First-principles data

According to PET-OMATPES (a learned potential that was trained on r2SCAN), at its own relaxed structure and not DFT's, CdCl2 (R-3m) has a cell volume per atom of 26.1 Å³/atom. In experiments on it, the volume is 24.94 Å³/atom (diffraction).
According to BLYP, rutile-type CrO<sub>2</sub> has a net spin moment of 0.67 μ_B/atom. Experiment gives it a saturation moment per atom of 0.6667 μB (rutile, powder, 10 K, magnetometry).
According to PBE0, HoAu<sub>3</sub> (#59) has a cell volume per atom of 19.6 Å³/atom. As measured, it has a volume of 19.13 Å³/atom (diffraction).
At the r2SCAN+U level, Cr<sub>2</sub>O<sub>3</sub> (#167) shows a length of lattice vector a of 4.966 Å and a lattice constant c of 13.635 Å. As measured, Cr2O3 (R-3c) has a = 4.961 Å (corundum, 298 K).
At the r2SCAN0 level, rock-salt RbBr (Fm-3m) shows a rigidity modulus μ of the isotropic aggregate of 7.20 GPa, an orientation-averaged Young's modulus of 18.5 GPa, an isotropic Poisson ratio ν of 0.284, an elastic constant C<sub>11</sub> of 34.8 GPa, an elastic constant C<sub>12</sub> of 4.0 GPa and an elastic constant C<sub>13</sub> of 4.0 GPa. Measurements on RbBr (Fm-3m) find a shear modulus of 6.46 GPa (rock salt, single crystal, 295 K, Hill average of single-crystal constants, ultrasonic pulse), a Young's modulus of 17 GPa (polycrystal, 298 K), a Poisson's ratio of 0.298 (rock salt, single crystal, 295 K, Hill average of single-crystal constants, ultrasonic pulse), a C11 of 38.63 GPa (4.2 K) and a C12 of 4.73 GPa (single crystal, 220 K).
At the HSE06+D3 level, LuFe2O4 (R-3m) (remark: D3 may have made this false) shows a m<sub>spin</sub>(Fe) of 3.87 μ_B.
According to G0W0@HSE06, Ba<sub>2</sub>In<sub>2</sub>Se<sub>5</sub> (#61) (lattice parameters and atomic positions from r2SCAN+rVV10) has a calculated smallest direct band-gap energy E<sub>g</sub>,dir of 3.04 eV.
According to LAK, MnGa4 (Im-3m) has a compressional wave velocity v<sub>p</sub> of 4.90 km/s, a shear-wave speed of 3.07 km/s and a Debye characteristic temperature of 379 K. As measured, it has a Debye temperature of 389 K (cubic PtHg4 type, calorimetric, relaxation calorimetry).
At the r2SCAN+rVV10 level, B2 TiCo (Pm-3m) shows a m<sub>spin</sub>(Ti) of 0.26 μ_B and a m<sub>spin</sub>(Co) of 1.39 μ_B.
According to PET-OMat (a learned potential that was trained on PBE), at its own relaxed structure and not DFT's, aragonite-type SrCO<sub>3</sub> has a cell volume per atom of 13.5 Å³/atom. In experiments on it, the volume is 12.84 Å³/atom (diffraction).
According to optB88-vdW, rock-salt MgS (Fm-3m) has an incompressibility of 76 GPa. Measurements on it find a bulk modulus of 78.9 GPa (powder, high-pressure equation of state).
At the LAK level, erbium aluminum garnet (Er<sub>3</sub>Al<sub>5</sub>O<sub>12</sub>) shows a compressional wave velocity v<sub>p</sub> of 7.39 km/s, a shear-wave speed of 4.28 km/s and a Debye characteristic temperature of 640 K. In the lab, it shows a Debye temperature of 630 K.